Relaxed structures from a DFT study of Ru on Bi's site in SrBi2Ta2O9 (Cmc21)

They can include metastable forms and reference structures, such as a clean host or a free molecule. Learned potentials proposed many of the starting structures, and made any amorphous part.

A periodic cell (Bi35O162RuSr18Ta36, charge -1), relaxed in r2SCAN:
252
Lattice="12.5713 8.3291 0 12.5713 -8.3291 0 0 0 -16.6749" pbc="T T T"
Bi 17.588 -1.184 -16.3
Bi 7.455 -1.082 -16.322
Bi 20.12 1.6 -16.297
Bi 7.571 4.37 -16.302
Bi 17.57 4.378 -16.316
Ru 5.084 1.95 -16.041
O 10.462 -2.696 -15.515
O 14.708 -2.705 -15.511
O 2.043 0.055 -15.514
O 23.03 0.085 -15.524
O 10.434 2.86 -15.515
O 14.675 2.858 -15.521
O 10.887 -5.491 -15.406
O 14.203 -5.501 -15.392
O 10.856 0.057 -15.396
O 14.26 0.058 -15.401
O 10.874 5.612 -15.403
O 14.234 5.599 -15.411
O 6.203 0.283 -15.167
O 18.838 -2.659 -15.112
O 6.233 -2.606 -15.126
O 18.856 0.127 -15.114
O 18.852 2.921 -15.121
O 6.418 2.962 -14.962
O 3.962 1.728 -14.242
O 12.551 -7.177 -14.052
O 12.575 -1.621 -14.078
O 8.602 -0.996 -14.081
O 16.512 -0.977 -14.106
O 21.198 1.802 -14.134
O 12.554 3.909 -14.082
O 8.636 4.604 -14.106
O 16.496 4.578 -14.112
Ta 10.476 -6.919 -14.013
Sr 12.569 -4.145 -13.978
Ta 10.433 -1.365 -14.013
Ta 14.662 -1.372 -14.013
Ta 2.134 1.411 -14.041
Sr 12.563 1.393 -13.98
Ta 10.475 4.186 -14.003
Ta 14.661 4.19 -14.015
Sr 12.572 6.971 -13.996
Bi 5.003 -1.483 -13.568
Bi 7.485 1.285 -13.606
Bi 7.52 -4.293 -13.538
Bi 17.626 -4.277 -13.547
Bi 20.125 -1.537 -13.527
Bi 17.59 1.229 -13.519
O 10.448 -2.844 -12.739
O 14.69 -2.842 -12.73
O 2.132 -0.064 -12.738
O 22.996 -0.075 -12.747
O 10.427 2.705 -12.729
O 14.685 2.71 -12.742
O 10.857 -5.596 -12.62
O 14.328 -5.603 -12.624
O 10.856 -0.044 -12.614
O 14.266 -0.047 -12.621
O 10.89 5.506 -12.617
O 14.247 5.511 -12.625
O 6.268 -2.827 -12.363
O 6.253 -0.051 -12.358
O 18.847 -2.848 -12.348
O 18.872 -0.067 -12.332
O 6.279 2.703 -12.303
O 18.837 2.716 -12.34
O 21.194 -1.777 -11.352
O 8.613 -4.526 -11.335
O 16.533 -4.509 -11.271
O 12.568 -3.93 -11.32
O 3.938 -1.766 -11.325
O 16.514 1.008 -11.342
O 12.581 1.642 -11.31
O 12.563 7.211 -11.311
Sr 12.581 -6.929 -11.229
Ta 10.464 -4.168 -11.236
Ta 14.686 -4.172 -11.232
Ta 2.094 -1.387 -11.241
Sr 12.57 -1.399 -11.219
O 8.621 0.999 -11.191
Ta 10.449 1.373 -11.224
Ta 14.658 1.383 -11.236
Sr 12.568 4.155 -11.206
Ta 10.47 6.937 -11.238
Bi 7.535 -1.161 -10.792
Bi 5.022 1.594 -10.756
Bi 20.106 1.595 -10.752
Bi 17.594 4.384 -10.775
Bi 17.593 -1.19 -10.745
Bi 7.535 4.346 -10.742
O 10.468 -2.69 -9.963
O 14.666 -2.692 -9.958
O 2.11 0.085 -9.958
O 23.015 0.084 -9.965
O 10.477 2.865 -9.959
O 14.684 2.862 -9.962
O 10.866 -5.49 -9.845
O 14.263 -5.495 -9.843
O 10.911 0.056 -9.838
O 14.266 0.062 -9.842
O 10.871 5.617 -9.843
O 14.254 5.615 -9.847
O 6.299 -2.662 -9.569
O 18.84 -2.67 -9.561
O 6.256 0.107 -9.57
O 18.868 0.111 -9.555
O 18.833 2.893 -9.561
O 6.3 2.872 -9.532
O 8.63 -0.976 -8.574
O 16.515 -0.994 -8.569
O 21.19 1.786 -8.566
O 8.62 4.55 -8.569
O 16.51 4.566 -8.56
O 12.56 -7.179 -8.53
Ta 10.465 -6.921 -8.461
Ta 14.665 -6.921 -8.456
O 12.576 -1.632 -8.516
Ta 10.469 -1.363 -8.461
Ta 14.663 -1.371 -8.457
O 3.939 1.783 -8.53
O 12.566 3.931 -8.524
Ta 10.47 4.182 -8.457
Ta 14.668 4.186 -8.459
Sr 12.567 -4.148 -8.439
Sr 12.571 1.408 -8.435
Sr 12.566 6.959 -8.435
Bi 7.528 -4.32 -7.986
Bi 17.589 -4.337 -7.959
Bi 5.029 -1.552 -7.994
Bi 20.104 -1.557 -7.964
Bi 7.533 1.22 -7.989
Bi 17.597 1.227 -7.969
O 10.449 -2.848 -7.187
O 14.693 -2.843 -7.178
O 2.096 -0.071 -7.18
O 23.015 -0.07 -7.184
O 10.451 2.705 -7.179
O 14.68 2.708 -7.184
O 10.87 -5.601 -7.067
O 14.253 -5.599 -7.066
O 10.879 -0.052 -7.063
O 14.265 -0.047 -7.064
O 10.868 5.506 -7.067
O 14.258 5.506 -7.065
O 6.286 -2.864 -6.794
O 18.831 -2.859 -6.775
O 6.262 -0.083 -6.801
O 18.866 -0.083 -6.778
O 6.3 2.698 -6.754
O 18.841 2.695 -6.784
O 8.621 -4.536 -5.775
O 16.509 -4.543 -5.79
O 12.571 -3.915 -5.76
O 3.938 -1.767 -5.779
O 21.185 -1.774 -5.783
O 8.626 0.989 -5.781
O 16.515 1.03 -5.779
O 12.564 1.637 -5.755
Sr 12.563 -6.951 -5.659
Ta 10.469 -4.171 -5.682
Ta 14.662 -4.175 -5.677
Sr 12.575 -1.398 -5.654
Ta 23.031 -1.397 -5.68
Ta 10.469 1.374 -5.677
Ta 14.663 1.377 -5.676
Sr 12.56 4.156 -5.658
Ta 14.663 6.928 -5.68
O 12.558 7.185 -5.746
Bi 7.539 -1.192 -5.192
Bi 17.592 -1.203 -5.184
Bi 5.014 1.564 -5.194
Bi 20.112 1.58 -5.194
Bi 7.509 4.342 -5.168
Bi 17.594 4.35 -5.202
O 10.487 -2.7 -4.404
O 14.682 -2.701 -4.396
O 2.102 0.075 -4.407
O 23.022 0.08 -4.406
O 10.441 2.851 -4.405
O 14.652 2.853 -4.406
O 10.877 -5.497 -4.29
O 14.259 -5.499 -4.29
O 10.897 0.053 -4.284
O 14.266 0.052 -4.285
O 10.852 5.605 -4.288
O 14.255 5.606 -4.287
O 6.286 -2.673 -4.003
O 18.821 -2.661 -3.999
O 6.257 0.11 -4.027
O 18.867 0.112 -3.999
O 6.26 2.879 -3.95
O 18.84 2.887 -4.007
O 12.567 -7.188 -2.973
O 8.634 -1.03 -3.049
O 16.514 -0.97 -3.017
O 3.932 1.759 -3.024
O 21.19 1.778 -3.014
O 12.548 3.922 -2.974
O 8.601 4.535 -2.989
O 16.503 4.51 -3.021
Ta 10.46 -6.922 -2.899
Ta 14.653 -6.933 -2.899
Sr 12.57 -4.156 -2.876
O 12.595 -1.644 -2.941
Ta 10.467 -1.372 -2.9
Ta 14.676 -1.381 -2.887
Sr 12.573 1.399 -2.873
Ta 10.456 4.176 -2.9
Ta 14.657 4.177 -2.901
Sr 12.553 6.948 -2.88
Bi 7.521 -4.317 -2.412
Bi 20.078 -1.582 -2.405
Bi 5.008 -1.549 -2.435
Bi 17.6 1.225 -2.422
Bi 7.472 1.252 -2.352
Bi 17.553 -4.444 -2.314
O 10.462 -2.851 -1.623
O 14.784 -2.873 -1.611
O 2.097 -0.081 -1.628
O 23.01 -0.071 -1.627
O 10.448 2.701 -1.622
O 14.659 2.693 -1.628
O 10.877 -5.602 -1.51
O 14.268 -5.603 -1.514
O 10.864 -0.053 -1.504
O 14.267 -0.062 -1.495
O 10.846 5.498 -1.509
O 14.248 5.493 -1.514
O 6.286 -0.184 -1.311
O 6.249 -2.904 -1.237
O 18.829 -2.905 -1.201
O 18.842 -0.111 -1.226
O 18.851 2.669 -1.228
O 6.225 2.611 -1.084
O 8.631 -4.557 -0.221
O 12.588 -3.909 -0.198
O 3.919 -1.808 -0.225
O 21.181 -1.769 -0.199
O 8.613 1.022 -0.216
O 16.512 1.013 -0.215
O 12.555 1.631 -0.183
O 12.546 7.176 -0.218
Sr 12.563 -6.954 -0.095
O 16.501 -4.736 -0.078
Ta 10.473 -4.169 -0.117
Ta 14.68 -4.195 -0.106
Sr 12.562 -1.394 -0.085
Ta 10.467 1.384 -0.117
Ta 14.666 1.381 -0.114
Sr 12.554 4.16 -0.099
Ta 10.464 6.933 -0.119
Ta 14.657 6.93 -0.123

A periodic cell (Bi35O162RuSr18Ta36, charge +1, atomic moments summing to 1.9 μB), relaxed in r2SCAN:
252
Lattice="12.5713 8.3291 0 12.5713 -8.3291 0 0 0 -16.6749" pbc="T T T"
Bi 7.415 -1.103 -16.359
Bi 17.588 -1.165 -16.275
Bi 20.098 1.598 -16.299
Bi 17.584 4.388 -16.307
Bi 7.614 4.461 -16.297
Ru 5.144 1.956 -16.036
O 10.475 -2.704 -15.514
O 14.77 -2.738 -15.508
O 2.053 0.047 -15.519
O 23.048 0.082 -15.516
O 14.697 2.847 -15.507
O 10.441 2.855 -15.519
O 10.91 -5.496 -15.409
O 14.182 -5.514 -15.387
O 14.281 0.04 -15.401
O 10.876 0.053 -15.401
O 10.873 5.606 -15.402
O 14.264 5.59 -15.413
O 6.143 0.43 -15.325
O 6.22 -2.562 -15.115
O 18.874 -2.609 -15.095
O 18.858 0.151 -15.094
O 18.853 2.934 -15.106
O 6.292 3.057 -15.019
O 3.958 1.778 -14.371
O 12.591 -1.636 -14.091
O 16.525 -0.988 -14.093
O 8.604 -0.935 -14.1
O 21.21 1.805 -14.112
O 12.569 3.92 -14.084
O 8.629 4.587 -14.098
O 16.509 4.581 -14.067
O 12.599 -7.191 -14.041
Ta 10.477 -6.918 -14.013
Ta 14.675 -6.931 -14.043
Sr 12.569 -4.143 -13.971
Ta 10.435 -1.36 -14.022
Ta 14.671 -1.375 -14.006
Sr 12.575 1.393 -13.994
Ta 10.474 4.185 -14.009
Ta 14.658 4.18 -14.007
Sr 12.58 6.953 -13.999
Bi 7.531 -4.312 -13.513
Bi 4.928 -1.588 -13.476
Bi 20.127 -1.51 -13.508
Bi 7.52 1.249 -13.46
Bi 17.591 1.242 -13.505
Bi 17.573 -4.211 -13.407
O 14.705 -2.855 -12.732
O 10.444 -2.844 -12.743
O 2.191 -0.067 -12.748
O 23.017 -0.071 -12.743
O 10.455 2.701 -12.748
O 14.677 2.699 -12.736
O 10.881 -5.598 -12.624
O 14.364 -5.613 -12.628
O 10.888 -0.057 -12.629
O 14.275 -0.054 -12.615
O 10.886 5.506 -12.62
O 14.256 5.509 -12.624
O 6.242 -0.088 -12.374
O 6.262 -2.864 -12.326
O 18.856 -2.823 -12.308
O 18.869 -0.064 -12.317
O 6.268 2.714 -12.299
O 18.85 2.699 -12.323
O 8.614 1.021 -11.405
O 8.619 -4.537 -11.34
O 16.544 -4.494 -11.276
O 12.586 -3.935 -11.325
O 3.941 -1.792 -11.336
O 21.198 -1.765 -11.32
O 16.521 1.019 -11.315
O 12.56 1.633 -11.307
O 12.585 7.207 -11.319
Sr 12.585 -6.933 -11.219
Ta 10.466 -4.172 -11.237
Ta 14.671 -4.169 -11.219
Sr 12.566 -1.399 -11.214
Ta 10.482 1.377 -11.242
Ta 14.67 1.376 -11.227
Sr 12.572 4.155 -11.209
Ta 10.475 6.933 -11.233
Ta 14.656 6.938 -11.229
Bi 7.515 -1.22 -10.756
Bi 17.597 -1.193 -10.72
Bi 5.013 1.589 -10.701
Bi 20.114 1.568 -10.736
Bi 17.59 4.323 -10.733
Bi 7.556 4.355 -10.698
O 10.472 -2.701 -9.965
O 14.67 -2.693 -9.955
O 2.12 0.084 -9.963
O 23.04 0.08 -9.961
O 10.441 2.852 -9.968
O 14.676 2.857 -9.962
O 10.873 -5.496 -9.848
O 14.274 -5.499 -9.841
O 10.854 0.057 -9.85
O 14.261 0.056 -9.84
O 10.883 5.607 -9.846
O 14.266 5.612 -9.841
O 6.295 -2.684 -9.555
O 6.27 0.104 -9.571
O 18.842 -2.672 -9.53
O 18.877 0.102 -9.536
O 6.308 2.872 -9.513
O 18.846 2.874 -9.542
O 8.617 -1.008 -8.576
O 16.514 -0.997 -8.553
O 21.196 1.777 -8.554
O 8.626 4.552 -8.561
O 12.573 -7.181 -8.524
Ta 10.472 -6.925 -8.454
O 12.566 -1.626 -8.526
Ta 10.466 -1.376 -8.453
O 3.949 1.774 -8.538
O 12.565 3.917 -8.53
Ta 10.479 4.175 -8.451
O 16.516 4.545 -8.547
Ta 14.666 -6.928 -8.445
Sr 12.567 -4.151 -8.426
Ta 14.665 -1.372 -8.447
Sr 12.566 1.393 -8.426
Ta 14.666 4.173 -8.449
Sr 12.565 6.954 -8.425
Bi 7.548 -4.336 -7.961
Bi 5.021 -1.57 -7.968
Bi 7.543 1.215 -7.955
Bi 17.6 1.222 -7.951
Bi 17.604 -4.331 -7.934
Bi 20.111 -1.551 -7.945
O 10.446 -2.856 -7.183
O 14.684 -2.852 -7.176
O 2.109 -0.083 -7.184
O 23.019 -0.078 -7.179
O 10.459 2.693 -7.183
O 14.682 2.694 -7.181
O 10.873 -5.604 -7.063
O 14.266 -5.605 -7.062
O 10.871 -0.06 -7.064
O 14.264 -0.055 -7.059
O 10.867 5.499 -7.064
O 14.257 5.495 -7.064
O 6.296 -2.87 -6.774
O 18.843 -2.861 -6.753
O 6.27 -0.102 -6.791
O 18.871 -0.085 -6.759
O 18.848 2.687 -6.764
O 6.308 2.686 -6.733
O 16.519 -4.551 -5.769
O 8.622 -4.547 -5.768
O 3.945 -1.778 -5.781
O 21.188 -1.787 -5.755
O 8.629 0.984 -5.776
O 16.521 1.011 -5.772
Sr 12.565 -6.955 -5.654
Ta 10.47 -4.174 -5.672
Ta 14.67 -4.18 -5.668
O 12.57 -3.92 -5.745
Ta 10.475 1.369 -5.67
Ta 14.668 1.366 -5.665
O 12.57 1.623 -5.745
Ta 10.466 6.926 -5.67
Ta 14.666 6.919 -5.676
O 12.564 7.179 -5.742
Sr 12.58 -1.401 -5.644
Sr 12.565 4.147 -5.649
Bi 7.541 -1.213 -5.204
Bi 17.588 -1.213 -5.177
Bi 5.018 1.555 -5.185
Bi 20.117 1.56 -5.184
Bi 7.526 4.346 -5.153
Bi 17.597 4.327 -5.198
O 10.469 -2.7 -4.393
O 14.692 -2.714 -4.385
O 2.11 0.07 -4.408
O 23.021 0.076 -4.396
O 10.444 2.846 -4.404
O 14.669 2.844 -4.401
O 10.874 -5.502 -4.284
O 14.26 -5.51 -4.291
O 10.902 0.042 -4.28
O 14.282 0.037 -4.276
O 10.867 5.598 -4.285
O 14.271 5.597 -4.286
O 6.299 -2.695 -3.996
O 18.802 -2.695 -3.972
O 6.273 0.095 -4.032
O 18.876 0.088 -3.985
O 18.839 2.865 -3.993
O 6.27 2.867 -3.919
O 12.568 -7.189 -2.966
O 8.642 -0.975 -2.994
O 16.528 -0.983 -3.006
O 3.939 1.758 -3.02
O 21.193 1.783 -2.99
O 12.563 3.915 -2.971
O 8.612 4.539 -2.985
O 16.516 4.512 -3.004
Ta 10.465 -6.923 -2.895
Ta 14.66 -6.941 -2.9
Sr 12.574 -4.164 -2.884
O 12.605 -1.657 -2.929
Ta 10.482 -1.371 -2.888
Ta 14.693 -1.395 -2.873
Sr 12.587 1.392 -2.869
Ta 10.464 4.171 -2.896
Ta 14.665 4.168 -2.896
Sr 12.562 6.941 -2.882
Bi 7.514 -4.329 -2.427
Bi 4.991 -1.576 -2.449
Bi 20.071 -1.575 -2.417
Bi 7.503 1.189 -2.38
Bi 17.601 1.216 -2.408
Bi 17.588 -4.457 -2.337
O 10.479 -2.855 -1.61
O 14.837 -2.897 -1.599
O 2.096 -0.088 -1.629
O 23.017 -0.068 -1.615
O 10.467 2.695 -1.622
O 14.681 2.684 -1.623
O 10.888 -5.595 -1.5
O 14.275 -5.608 -1.515
O 10.9 -0.055 -1.503
O 14.287 -0.074 -1.487
O 10.853 5.497 -1.507
O 14.254 5.487 -1.512
O 6.257 -0.18 -1.327
O 6.275 -2.88 -1.219
O 18.842 -2.919 -1.199
O 18.862 -0.101 -1.206
O 18.839 2.686 -1.214
O 6.215 2.569 -1.027
O 8.635 0.978 -0.257
O 8.623 -4.536 -0.197
O 12.647 -3.905 -0.192
O 3.933 -1.795 -0.248
O 21.189 -1.776 -0.189
O 16.529 1.011 -0.203
O 12.576 1.625 -0.175
O 12.551 7.164 -0.207
Sr 12.564 -6.972 -0.106
Ta 10.45 -4.179 -0.116
Ta 14.638 -4.21 -0.096
Sr 12.57 -1.387 -0.081
Ta 10.473 1.379 -0.119
Ta 14.678 1.376 -0.11
Sr 12.561 4.151 -0.101
Ta 10.483 6.932 -0.119
Ta 14.669 6.92 -0.126
O 16.508 -4.925 -0.032

A periodic cell (Bi35O162RuSr18Ta36, charge +3), relaxed in r2SCAN:
252
Lattice="12.5713 8.3291 0 12.5713 -8.3291 0 0 0 -16.6749" pbc="T T T"
Ru 5.735 1.43 -16.601
Bi 7.619 -1.359 -16.303
Bi 17.568 -1.198 -16.28
Bi 20.08 1.536 -16.274
Bi 17.593 4.328 -16.294
Bi 7.608 4.394 -16.349
O 10.443 -2.704 -15.551
O 14.836 -2.73 -15.547
O 2.081 0.037 -15.469
O 22.998 0.068 -15.528
O 14.701 2.837 -15.512
O 10.476 2.856 -15.526
O 10.865 -5.477 -15.434
O 14.4 -5.477 -15.407
O 14.283 0.03 -15.41
O 10.86 0.06 -15.408
O 10.842 5.601 -15.409
O 14.256 5.587 -15.412
O 6.349 0.169 -15.306
O 6.363 2.705 -15.337
O 18.85 -2.713 -15.175
O 6.317 -2.68 -15.126
O 18.855 0.081 -15.098
O 18.81 2.851 -15.089
O 12.575 -1.671 -14.156
O 8.613 -1.05 -14.186
O 12.531 -7.137 -14.131
O 16.528 -1.01 -14.105
O 21.192 1.787 -14.145
O 12.569 3.917 -14.086
O 8.604 4.512 -14.126
O 16.513 4.575 -14.111
Ta 10.483 -6.943 -14.02
Ta 10.487 -1.391 -14.026
Ta 14.677 -1.386 -14.018
Ta 2.154 1.394 -13.991
Sr 12.57 1.395 -14.008
Ta 10.462 4.168 -14.013
Ta 14.654 4.173 -14.014
Sr 12.57 6.963 -14.002
Sr 12.526 -4.192 -13.941
O 3.943 1.752 -13.743
Bi 7.538 -4.377 -13.523
Bi 4.965 -1.613 -13.466
Bi 20.068 -1.619 -13.523
Bi 7.611 1.184 -13.472
Bi 17.576 1.202 -13.507
Bi 17.526 -4.474 -13.433
O 10.466 -2.867 -12.75
O 14.656 -2.87 -12.762
O 2.012 -0.084 -12.726
O 23.035 -0.076 -12.737
O 10.446 2.686 -12.748
O 14.684 2.689 -12.74
O 10.84 -5.606 -12.619
O 14.184 -5.61 -12.627
O 10.873 -0.079 -12.642
O 14.263 -0.074 -12.634
O 10.858 5.496 -12.629
O 14.253 5.488 -12.626
O 6.299 -0.133 -12.375
O 6.268 -2.907 -12.325
O 18.793 -2.897 -12.309
O 18.857 -0.111 -12.324
O 6.356 2.659 -12.333
O 18.835 2.66 -12.312
O 16.503 -4.556 -11.444
O 3.933 -1.758 -11.403
O 8.632 0.97 -11.382
O 8.593 -4.54 -11.317
O 12.572 -3.924 -11.286
O 21.172 -1.781 -11.332
O 16.514 0.989 -11.329
O 12.556 1.614 -11.322
O 12.557 7.149 -11.274
Sr 12.552 -6.976 -11.216
Ta 10.437 -4.192 -11.227
Ta 14.619 -4.195 -11.245
Sr 12.567 -1.409 -11.204
Ta 10.492 1.367 -11.233
Ta 14.669 1.36 -11.237
Sr 12.563 4.148 -11.211
Ta 10.449 6.909 -11.235
Ta 14.633 6.917 -11.235
Bi 17.589 -1.253 -10.767
Bi 20.104 1.515 -10.758
Bi 7.538 4.32 -10.752
Bi 7.548 -1.271 -10.75
Bi 5.032 1.498 -10.744
Bi 17.599 4.284 -10.747
O 10.442 -2.704 -9.968
O 14.704 -2.722 -9.965
O 2.115 0.051 -9.951
O 23.012 0.06 -9.957
O 10.44 2.832 -9.961
O 14.675 2.828 -9.955
O 14.293 -5.518 -9.851
O 14.261 0.033 -9.851
O 10.859 -5.509 -9.846
O 10.87 0.041 -9.847
O 10.845 5.584 -9.845
O 14.286 5.583 -9.847
O 6.288 -2.714 -9.558
O 6.284 0.064 -9.578
O 18.869 0.057 -9.559
O 18.831 2.827 -9.555
O 6.286 2.854 -9.572
O 18.834 -2.705 -9.545
O 8.621 -1.018 -8.56
O 3.962 1.732 -8.571
O 12.568 -7.188 -8.525
O 12.569 -1.657 -8.53
Ta 10.476 -1.39 -8.458
Ta 14.674 -1.392 -8.456
O 16.52 -1.009 -8.544
Ta 2.107 1.38 -8.456
Ta 23.033 1.385 -8.458
O 21.182 1.765 -8.547
O 12.568 3.911 -8.524
Ta 10.461 4.162 -8.451
Ta 14.668 4.157 -8.453
O 8.61 4.524 -8.533
O 16.522 4.527 -8.532
Sr 12.573 -4.179 -8.429
Sr 12.579 1.383 -8.428
Sr 12.561 6.933 -8.441
Bi 7.543 -4.384 -7.987
Bi 17.622 -4.366 -7.984
Bi 5.008 -1.601 -7.99
Bi 20.109 -1.563 -8.016
Bi 7.56 1.172 -7.981
Bi 17.583 1.188 -8.008
O 10.449 -2.864 -7.18
O 14.696 -2.866 -7.17
O 2.113 -0.082 -7.171
O 23.004 -0.085 -7.172
O 10.462 2.679 -7.174
O 14.693 2.683 -7.171
O 10.862 -5.617 -7.069
O 14.296 -5.615 -7.067
O 10.883 -0.067 -7.067
O 14.266 -0.069 -7.068
O 10.857 5.488 -7.064
O 14.266 5.49 -7.07
O 6.28 -2.897 -6.78
O 18.863 -2.876 -6.798
O 6.289 -0.143 -6.801
O 18.875 -0.092 -6.798
O 6.323 2.668 -6.787
O 18.818 2.674 -6.776
O 8.604 -4.556 -5.779
O 3.944 -1.784 -5.775
O 16.52 0.937 -5.778
O 8.632 0.965 -5.757
O 12.558 7.173 -5.766
Sr 12.572 -6.958 -5.66
O 16.539 -4.575 -5.702
Ta 10.455 -4.196 -5.694
Ta 14.687 -4.201 -5.676
O 12.566 -3.951 -5.737
O 21.192 -1.812 -5.733
Sr 12.584 -1.425 -5.664
Ta 10.478 1.351 -5.676
Ta 14.668 1.359 -5.668
O 12.592 1.611 -5.727
Sr 12.57 4.137 -5.667
Ta 10.48 6.918 -5.675
Ta 14.662 6.907 -5.682
Bi 7.526 -1.29 -5.251
Bi 17.578 4.3 -5.267
Bi 7.607 4.369 -5.301
Bi 17.566 -1.176 -5.249
Bi 5.035 1.51 -5.233
Bi 20.091 1.529 -5.221
O 10.463 -2.728 -4.388
O 14.659 -2.736 -4.381
O 2.068 0.047 -4.383
O 23.052 0.06 -4.379
O 10.467 2.824 -4.396
O 14.746 2.835 -4.391
O 10.851 -5.521 -4.297
O 14.258 -5.522 -4.286
O 10.896 0.018 -4.284
O 14.274 0.018 -4.278
O 10.899 5.585 -4.292
O 14.255 5.587 -4.298
O 18.801 -2.791 -4.027
O 6.27 -2.739 -4.025
O 18.87 0.046 -4.018
O 6.323 0.073 -4.037
O 6.368 2.82 -4.028
O 18.806 2.833 -4.019
O 3.961 1.736 -3.126
Sr 12.536 -4.186 -2.971
O 8.618 -0.996 -2.986
O 16.537 -1.048 -3.034
O 21.181 1.765 -2.995
O 12.603 3.893 -2.978
O 8.627 4.536 -3.026
O 12.576 -7.121 -2.905
Ta 10.458 -6.928 -2.899
O 12.579 -1.671 -2.894
Ta 10.48 -1.397 -2.9
Ta 14.694 -1.394 -2.895
Ta 2.134 1.386 -2.91
Sr 12.574 1.378 -2.871
Ta 10.463 4.179 -2.909
Ta 14.627 4.173 -2.889
O 16.503 4.652 -2.95
Sr 12.574 6.975 -2.883
Bi 17.735 -4.274 -2.7
Bi 7.668 1.152 -2.626
Bi 7.474 -4.38 -2.493
Bi 4.923 -1.716 -2.443
Bi 20.12 -1.556 -2.416
Bi 17.585 1.179 -2.399
O 10.439 -2.865 -1.607
O 14.843 -2.893 -1.599
O 2.097 -0.076 -1.613
O 23.03 -0.063 -1.615
O 10.486 2.709 -1.623
O 14.723 2.694 -1.623
O 10.846 -5.566 -1.493
O 14.401 -5.572 -1.479
O 14.304 -0.077 -1.509
O 10.84 -0.046 -1.516
O 10.882 5.497 -1.524
O 14.231 5.501 -1.509
O 18.849 -2.944 -1.297
O 6.301 -2.844 -1.236
O 18.87 -0.127 -1.215
O 6.335 0.075 -1.169
O 6.401 2.649 -1.249
O 18.81 2.678 -1.23
O 3.925 -1.827 -0.271
O 21.184 -1.778 -0.288
O 12.6 -3.857 -0.169
O 8.607 1.045 -0.221
O 16.534 0.977 -0.219
O 12.6 1.596 -0.2
O 12.55 7.179 -0.184
Sr 12.562 -6.993 -0.106
O 8.506 -4.493 -0.135
Ta 10.316 -4.198 -0.121
Ta 14.411 -4.13 -0.13
Sr 12.522 -1.294 -0.107
Ta 10.433 1.384 -0.126
Ta 14.675 1.373 -0.117
Sr 12.556 4.138 -0.095
Ta 10.481 6.922 -0.127
Ta 14.667 6.93 -0.109
O 4.1 1.528 -0.013
